Calculated properties

r2SCANh run on monoclinic ordered AlSe0.5S0.5 [P21/m] finished: theoretical smallest direct gap = 2.794 eV
HSE06+D3 run on TiW2O8 [P-3m1], on the lattice of ZrW2O8 finished: theoretical smallest direct gap = 3.915 eV, directionally averaged hole effective mass (harmonic mean) = 3.632 m_0
GW (G0W0@PBEsol) run on Ge2Bi2Se5, sheet, in-plane εxx = εyy = +1% (remark: doubtful: the cell may not be fully relaxed) finished: theoretical smallest direct gap = 1.011 eV
GFN1-xTB (tight binding) run on trigonal W3ZrS7Te [P3m1] (remark: doubtful: it relaxed to a cell whose proportions differ from the given one's by over 8%) finished: theoretical smallest direct gap = 0.494 eV
sX-LDA run on trigonal Mg2Ga2S5 [P-3m1] finished: theoretical smallest direct gap = 2.056 eV
B3LYP run on triclinic ordered Ba2CN2BrI0.5Cl0.5 [P1] finished: theoretical smallest direct gap = 5.352 eV
HSE run on trigonal ordered Hg0.5Cd0.5Se0.5Te0.5 [P3m1], under uniaxial strain of +2.4% in the [1-100] direction, other dimensions fixed finished: theoretical smallest direct gap = 0.154 eV
r²SCAN run on tetragonal SnSe [I4/m] finished: theoretical smallest direct gap = 1.522 eV [measured: SnSe (orthorhombic layered Pmcn, Pnma): smallest direct gap 1.05 eV (300 K, polarised white-light reflection/transmission)]
HSE run on monoclinic Ge2H4O2SSe [Pc] finished: theoretical smallest direct gap = 3.805 eV
GGA-PBEsol run on rhombohedral K3TaSeTe3 [R3m] finished: theoretical smallest direct gap = 1.262 eV
r2SCAN-L run on trigonal ordered Mg0.2Hg0.8S [P3m1], P3m1-type order, 10% pairs of dissimilar atoms (remark: doubtful: the gap is so narrow that the bands may be crossed or inverted) finished: theoretical smallest direct gap = 0.090 eV
HSE run on orthorhombic Pb3CdSSe3 [Imm2], +2% [100] uniaxial strain finished: theoretical smallest direct gap = 1.577 eV, directionally averaged hole effective mass (harmonic mean) = 0.234 m_0